Simulation summary

When Hg2CdSeS2 in Cmc21 is calculated with DFT-r2SCAN, the average volume per atom is 27 Å³ per atom.
When interstitial F in MgBeTe2 in I-42d is calculated with the study of a defect (r2SCAN+rVV10, against HSE06's band edges, with one trapped carrier's self-interaction removed), the defect formation energy (DFE) with EF at the center of the band gap, under defect-favoring growth conditions is 1.02 eV and the interstitial E_f at EF = Eg/2 (elemental chemical potential) is -3.85 eV.
When PdCdSb(211) surface in F-43m is calculated with DFT-r2SCAN, the specific surface energy is 0.9 J m-2.
When CaLaFeSnO6 in Pc is calculated with DFT-r2SCAN, the net magnetic moment μ is 0.0 μ_B/atom.
We ran DFT-PBEsol on Pt3Ge2 in Cmcm and found that its formation energy is -0.5 eV/atom.
We ran DFT-r2SCAN on the (104) surface of ErZnAsSe in P4/nmm and found that its workfunction is 4.7 eV.
We ran DFT-HSE06 on Cu2ZnIn2S5 in Cm and found that its calculated VBM–CBM gap is 1.2 eV.
We ran DFT-r2SCAN on dilute-limit Pd incorporation in dimolybdenum carbide (Mo2C) in P-31m and found that its Pd solution enthalpy is 1.23 eV, its Pd solution enthalpy at saturation is 1.34 eV and its Pd impurity relaxation volume Ω_rel is 0.8 Å3.
We ran DFT-r2SCAN on BaAl2O4 in P212121 and found that its average volume per atom is 15 Å³ per atom. As measured, BaAl2O4 (P6322) has a volume of 14.82 Å³/atom (diffraction).
When Bi2In2Se5 in P3m1 is calculated with r2SCAN+rVV10, the net magnetic moment μ is 0.0 μ_B/atom.
We ran DFT-r2SCAN on WAlSi in P3212 and found that its average volume per atom is 14 Å³ per atom.
When Sb2Si3O9 in P63/m is calculated with DFT-HSE06, the average volume per atom is 14 Å³ per atom.